Computed values

OsRhSb5Se (P1)
functional: r2SCAN+rVV10
formation energy per atom: -0.28 eV atom⁻¹

Mn3In (I4/mmm)
functional: r2SCAN
formation energy per atom: -0.04 eV atom⁻¹

AlPS4 (P-42c)
functional: r2SCAN+rVV10
ρ: 2.14 g/cm^3
formation energy ΔEcp relative to the most competing phases: -16 meV atom⁻¹
energy of cohesion: 3.95 eV atom⁻¹

Tl2HgO2 (C2221)
functional: r2SCAN+rVV10
formation energy ΔEcp relative to the most competing phases: 25 meV atom⁻¹

Ba2CuO2F2 (I4/mmm)
functional: r2SCAN
formation energy per atom: -2.78 eV atom⁻¹

demicheleite-(Br) (BiSBr)
functional: optB86b-vdW
cell volume per atom: 27.3 Å3/atom
measured: volume 26.00 Å³/atom (diffraction)

Na2Zn2W3O12 (P1)
functional: r2SCAN
ρ: 5.36 g/cm^3
energy of cohesion: 5.45 eV atom⁻¹

NaZnSb (P63/mmc), element: Na
functional: r2SCAN, harmonic
min ω_opt(Γ) (r2SCAN, < 0 if imaginary): 29 1/cm
largest vibrational wavenumber at the Brillouin-zone centre (r2SCAN, LO shift omitted): 221 1/cm
lowest cell-doubling phonon frequency (r2SCAN, negative if imaginary): 27 1/cm
frequency of the most unstable phonon mode from r2SCAN (negative, or 0 if all modes are stable): 0 1/cm
upper limit of the r2SCAN phonon spectrum: 238 1/cm
r²SCAN mean phonon frequency: 117 1/cm

HgTeI (P21/c)
functional: r2SCAN+rVV10
ρ: 7.05 g/cm^3
formation energy ΔEcp relative to the most competing phases: 98 meV atom⁻¹
energy of cohesion: 1.72 eV atom⁻¹

Na4Tl3FeO8 (C2/m)
functional: r2SCAN+U
maximum local magnetic moment: 4.02 μ_B
saturation magnetization: 0.00 T
energy gain of the FM state over the most stable alternative spin configuration: -3 meV per magnetic atom

LiIrIn2 (Fm-3m)
functional: PBE
formation energy per atom: -0.30 eV atom⁻¹

Y3Au3Sb4 (I-43d)
functional: r2SCAN+rVV10
theoretical band gap Eg: 0.78 eV

BaOsH8 (I-4m2)
functional: r2SCAN
cell volume per atom: 10.6 Å3/atom

huntite-type YGa3(BO3)4
functional: DD-r2SCANH with spin-orbit coupling
theoretical band gap Eg: 8.50 eV

CaMg2Bi2 (P-3m1)
functional: r2SCANh
theoretical band gap Eg: 1.49 eV

Ag3F8 (P21/c)
functional: HSE06
theoretical smallest direct gap: 1.96 eV